Calculations on orthorhombic RhRu₁₁ (#38) (-2.4% biaxial strain in the (010) plane) with PBEsol yield a density of states N(E) averaged over approximately EF ± 0.4 eV of 0.781 states/eV per atom, an E_strained − E_unstrained of 36.06 meV/atom and an avg. in-plane stress (+ = tension) of -18.65 GPa.
With r2SCAN, we obtain for orthorhombic Au₂SiP₂ (#63) a density of states N(E) averaged over approximately EF ± 0.2 eV of 0.310 states/eV per atom.
Calculations on monoclinic Bi₃Sb (#8) with PBE yield a cell length a of 8.418 Å, a lattice constant b of 4.533 Å, a lattice parameter c of 7.855 Å, a ρ of 8.715 g/cm3, a mean NN distance of 3.050 Å and an interaxial angle β in the conventional cell of 107.8 degrees.
Calculations on trigonal ZrSiC₂ (#156) (P3m1 order with 38% unlike pairs) with rSCAN (remark: doubtful: it includes the strain energy of another functional's geometry) yield an energy relative to the ordered P63mc structure of -11.23 meV/atom.
With r2SCAN, we obtain for Ag2Ga2SeTe3 (Pmm2) (at 4.5 GPa) a density of states N(E) averaged over approximately EF ± 0.2 eV of 0.389 states/eV per atom.
Calculations on In5PAs4 (Cm) with PBE yield a mean atomic volume of 29.0 Å³/atom.
With PBEsol, we obtain for Sc4InN5 (C2/m) (+2% uniaxial strain along [100]) a maximum first-shell bond length around scandium of 2.273 Å and an average Poisson strain of -0.384 %.
With LDA, we obtain for a sheet of SnS2 (+3% biaxial strain in its plane) a calculated band gap of 1.55 eV.
Calculations on tetragonal TiKO₃ (#99) with MACE-MPA-0 (machine-learned potential) yield a mean atomic volume of 15.6 Å³/atom.
Calculations on AgInSe2 (I41/amd) with PBEsol yield a formation energy of -0.32 eV per atom. Experiment gives AgInSe2 (I-42d) a formation enthalpy of -241.8 kJ/mol, or -0.6265 eV/atom.
With PET-OMat-S (machine-learned potential), we obtain for monoclinic Cu₂AgIr (#10) a lowest zone-centre optic mode frequency (negative when imaginary) of 68.02 cm⁻¹.
Calculations on wurtzite AlSb (+1.2% biaxial strain in the (11-20) plane) with PBE (remark: without LO-TO splitting) yield a highest phonon wavenumber at q = 0 (without LO–TO splitting) of 304 cm⁻¹. Experimentally, unstrained AlSb (F-43m) has a highest zone-centre phonon of 319 cm⁻¹ (infrared reststrahlen reflectivity).